Within r2SCAN+rVV10, CuK2Sb (#63) (remark: has imaginary modes; without LO-TO splitting) is found to have a highest zone-center phonon of 248 cm⁻¹.
Within r2SCAN+U+rVV10, CoRb2I4 (#11) (remark: without LO-TO splitting) is found to have a highest zone-center phonon of 212 cm⁻¹.
Ba2Cu2AlF12 (P-1) was studied in r²SCAN (remark: without LO-TO splitting), where its highest zone-center phonon equals 638 cm⁻¹.
Within r²SCAN, BiAgBa3O6 (#167) (remark: without LO-TO splitting) is found to have a highest zone-center phonon of 549 cm⁻¹.
Within r2SCAN+rVV10, KF·4H2O (#14) (remark: without LO-TO splitting) is found to have a highest zone-center phonon of 3683 cm⁻¹.
β-FeMoO4 (C2/m) was studied in r2SCAN+U (remark: has imaginary modes; without LO-TO splitting), where its highest zone-center phonon equals 953 cm⁻¹. Experimentally, FeMoO4 (C2/m) has a highest zone-centre phonon of 926 cm⁻¹ (nanostructure, Raman).
MAB phase AlMn2B2 was studied in r²SCAN (remark: without LO-TO splitting), where its highest zone-center phonon equals 867 cm⁻¹.
Rh2MnTeO8 (#10) was studied in r2SCAN+U (remark: has imaginary modes; without LO-TO splitting), where its highest zone-center phonon equals 731 cm⁻¹.